Computed values

KMgP in P4/nmm, No. 129; HSE06; volume: 24.9 Å^3/atom
Mg3TiCO3 in P4/mmm, No. 123; HSE06; volume: 9.6 Å^3/atom
RbAs in P21/c, No. 14; r²SCAN; volume: 34.5 Å^3/atom; vs lab value: RbAs (P212121): volume = 34.27 Å³/atom (diffraction)
Sr2CaF6 in Immm; r²SCAN; volume: 15.2 Å^3/atom
Pb2DySbO6 in R-3, No. 148; r²SCAN; volume: 14.4 Å^3/atom
AgScSe2 in R3m, No. 160; r²SCAN+rVV10; volume: 23.4 Å^3/atom
Nb4C2PCl2 in R3m, No. 160; r²SCAN+rVV10; volume: 15.4 Å^3/atom
barium zirconium selenide in Cmc21, No. 36; r²SCAN+rVV10; volume: 28.3 Å^3/atom
H5O2F in P21212, No. 18; r²SCAN+rVV10; volume: 7.2 Å^3/atom
NaAuGa in Imm2, No. 44; r²SCAN; volume: 20.5 Å^3/atom
ThGa2 in P6/mmm, No. 191; r²SCAN; volume: 22.2 Å^3/atom; vs lab value: volume = 22.17 Å³/atom (diffraction)
ScTi2AlC in P4/mbm, No. 127; r²SCAN+rVV10; volume: 15.5 Å^3/atom
Ca2P in R-3m, No. 166; r²SCAN; volume: 35.1 Å^3/atom
Pd2ICl3 in P1, No. 1; r²SCAN+rVV10; volume: 24.6 Å^3/atom
KLa2BiO6 in P-3m1, No. 164; r²SCAN; volume: 15.9 Å^3/atom
LiMgPdPt in F-43m; r²SCAN; volume: 14.2 Å^3/atom
La2Y2OsBr4 in C2/c, No. 15; r²SCAN; volume: 31.4 Å^3/atom
LiTbW2O8 in P1; r²SCAN; volume: 12.2 Å^3/atom
Li5Al3Si2P2 in I-4m2, No. 119; HSE06; volume: 16.6 Å^3/atom
α-ZrNI in Pmmn; r²SCAN+rVV10; volume: 24.3 Å^3/atom
BaAuGe in Imm2, No. 44; r²SCAN; volume: 27.5 Å^3/atom
CaLa3Si8 in P-4m2, No. 115; r²SCAN+rVV10; volume: 21.4 Å^3/atom
SrYS2 in R-3m, No. 166; PBEsol; volume: 22.9 Å^3/atom
PtHfSe2S2 in R-3m, No. 166; r²SCAN+D4; volume: 23.1 Å^3/atom
YFeCo in Imma, No. 74; r²SCAN; volume: 16.1 Å^3/atom
LuSeF in P4/nmm, No. 129; r²SCAN; volume: 16.8 Å^3/atom
LiBi3O4Cl2 in Amm2, No. 38; r²SCAN+rVV10; volume: 17.7 Å^3/atom
CoNiCuAl3 in P2/m, No. 10; PBE; volume: 14.4 Å^3/atom
NaCuCl2 in R-3m, No. 166; r²SCAN; volume: 26.1 Å^3/atom
Th2Ge in I4/mcm, No. 140; r²SCAN; volume: 28.0 Å^3/atom
Ca2Ni2CN in P4/mmm, No. 123; r²SCAN+rVV10; volume: 15.2 Å^3/atom
wurtzite indium(III) phosphide in P63mc, No. 186; HSE06+D3; volume: 24.8 Å^3/atom; vs lab value: InP (F-43m): volume = 25.41 Å³/atom (diffraction)